HfPt8 (I4/mmm): calculated and measured properties

Lattice constant c. Calculations give 3.962 Å with DFT (r2SCAN). Measurements give 3.955 Å (polycrystal, X-ray diffraction at room temperature).

Lattice constant a. Calculations give 8.431 Å with DFT (r2SCAN). Measurements give 8.4 Å (polycrystal, X-ray diffraction at room temperature).